Calculated properties

Calculations on Ga$_2$AlN$_2$P (space group P6$_3$mc, #186) with r2SCAN+rVV10 yield a ΔH$_f$ of -0.5 eV per atom.
Calculations on Zr$_2$C (space group P-3m1, #164) with rMS-RPBEl yield a ΔH$_f$ of -0.7 eV per atom.
Calculations on C$_3$H$_3$IO$_2$ (space group Cmce, #64) (at 1.5 GPa) with rVV10 yield a hole effective mass (harmonic mean over directions) of 2.287 m0.
Calculations on C$_{18}$H$_8$N$_4$O$_2$ (space group C2/m, #12) (-1% uniaxial deformation along [100]) with r2SCAN+D3(BJ) yield an elastic strain energy of 0.038 meV per atom and a uniaxial stress (tension positive) of -0.101 GPa.
With MS-B86bl, we obtain for CrFe$_3$ (space group Pmmn, #59) a D(E) averaged from about 0.2 eV below to about 0.2 eV above E$_F$ of 1.299 states/eV per atom.
With HSE, we obtain for a two-dimensional (2D) nanosheet of ordered SnSe$_{0.5}$Te$_{0.5}$ a theoretical E$_g$ of 0.9 eV.
Calculations on La$_2$FeCoO$_6$ (space group R-3, #148) (-0.75% uniaxial deformation along [0001]) with B3PW91 yield a magnetic moment of 0.5 μB per atom.
With r²SCAN, we obtain for Cu2GaAlS4 (space group Ama2) a volume of 19 Å³ per atom.
With HSE, we obtain for Fe$_6$InSb (space group P4/mmm, #123) a magnetic moment of 2.2 μB per atom.
Calculations on Fe$_6$GaAl$_5$ (space group Cmmm, #65) ((001)-layered antiferromagnetic order) with BEEF-vdW yield a D(E) averaged from about 0.4 eV below to about 0.4 eV above E$_F$ of 1.218 states/eV per atom, a largest single-site spin moment (m$_{max}$) of 0.960 μB and a ΔE relative to the FM-initialized calculation of 22.55 meV per Fe atom.
With GFN1-xTB (tight binding), we obtain for In$_4$NAs$_3$ (space group P3m1, #156) (uniaxial strain ∥ [0001]: +3%, transverse dimensions constant) an elastic strain energy of 6.948 meV per atom and a uniaxial stress (tension positive) of 2.749 GPa.
Calculations on FeV$_2$TeS$_5$ (space group Cm, #8) with rVV10 yield a ΔH$_f$ of -0.6 eV per atom.
With r²SCAN, we obtain for Li$_6$UO$_6$ (space group R-3m, #166) (+3% uniaxial deformation along [1-100]) a volume of 12 Å³ per atom. Experimentally, unstrained Li6UO6 (R-3m) has a volume of 11.35 Å³/atom (diffraction).
With GGA-PBEsol, we obtain for HfNiSi$_3$ (space group P2/m, #10) (+1.6% biaxial strain parallel to (100)) a theoretical E$_g$ of 0.0 eV.
With r²SCAN, we obtain for IrSi (space group Pm-3m, #221) (lattice fixed to that of CoSi) a D(E) averaged from about 0.2 eV below to about 0.2 eV above E$_F$ of 0.880 states/eV per atom, a ⟨v$_F$⟩ of 4.167 10⁵ m/s, a C$_{12}$ of 905.6 GPa and a C$_{44}$ of 282.3 GPa.
Calculations on C$_{10}$H$_{12}$N$_2$O$_8$S$_2$ (space group P-1, #2) (-1% biaxial strain parallel to (001)) with HSE06+D3 yield a longest H–X distance (X = first-shell neighbor) of 1.081 Å.
Calculations on Y$_3$NbO$_7$ (space group Cmcm, #63) with HSE yield a longest Nb–X distance (X = first-shell neighbor) of 1.966 Å.
With SCAN0, we obtain for C$_2$HCl$_5$ (space group Pnma, #62) (+1.6% uniaxial deformation along [001]) a theoretical smallest valence-to-conduction band gap at the same k-point of 7.196 eV.
With r²SCAN, we obtain for W$_3$Pd$_2$ (space group I4/mmm, #139) a volume of 15 Å³ per atom.
Calculations on Mn$_2$Rh$_3$Ge (space group P-3m1, #164) (at 6 GPa) with MS-PBEl yield a volume of 13 Å³ per atom.
With PBEsol+DMFT, we obtain for Al$_3$Mo$_2$Cu (space group P4/mmm, #123) a largest long-lived d-shell local moment in the paramagnetic state of 0.097 μB, a highest instantaneous on-site magnetic moment of the d electrons of 1.735 μB and a quasiparticle mass renormalisation of 1.066.
With PET-OMat-S (machine-learned potential), we obtain for Mn$_4$Co$_3$Fe (space group P4/mmm, #123) (remark: without LO-TO splitting) an ω$_{max}$(Γ) of 302 cm-1.
Calculations on CaCu$_6$As$_2$ (space group P4/mmm, #123) with mBEEF yield a D(E) averaged from about 0.2 eV below to about 0.2 eV above E$_F$ of 0.303 states/eV per atom.
With PET-MAD-S 1.6 (machine-learned potential), we obtain for CaGeBr$_6$ (space group Fm-3m, #225) (remark: without LO-TO splitting) an ω$_{max}$(Γ) of 216 cm-1.
Calculations on Pd5Ni2Sb (space group I4/mmm) with PET-OMat-S (machine-learned potential) yield a bulk modulus K of 158 GPa.
With PET-OMAD-S (machine-learned potential), we obtain for Pd$_2$Si$_3$ (space group P6$_3$/mmc, #194) a bulk modulus K of 147 GPa.
Calculations on RuNiCo$_4$ (space group C2/m, #12) (lattice fixed to that of RuIrCo$_4$) with DFT-LDA yield a magnetic moment of 1.3 μB per atom.
With HSE06+D3, we obtain for SbAs$_3$Se$_6$ (space group P2$_1$/m, #11) (uniaxial strain ∥ [100]: +1.6%, transverse dimensions constant) a theoretical smallest valence-to-conduction band gap at the same k-point of 1.200 eV, an elastic strain energy of 0.652 meV per atom and a uniaxial stress (tension positive) of 0.555 GPa.
With r²SCAN, we obtain for NbCrPt6 (space group P-6m2) a C$_{33}$ of 379.8 GPa, a C$_{44}$ of 63.29 GPa, a largest single-site spin moment (m$_{max}$) of 3.362 μB, a Voigt-Reuss-Hill Poisson ratio ν$_{VRH}$ of 0.349, a polycrystalline P-wave velocity of 4.518 km/s and a polycrystalline transverse sound velocity of 2.174 km/s.
With GGA-PBEsol, we obtain for RuPd4Zn5 (space group P4/mmm) a theoretical E$_g$ of 0.0 eV.
Calculations on C15 ZrCo2 (space group Fd-3m) (+1.5% biaxial strain in the (001) plane) with EAM (force field) (remark: without LO-TO splitting) yield an ω$_{max}$(Γ) of 370 cm-1.
With SG4, we obtain for V3PtB4 (space group Pmmm) a D(E) averaged from about 0.2 eV below to about 0.2 eV above E$_F$ of 0.802 states/eV per atom.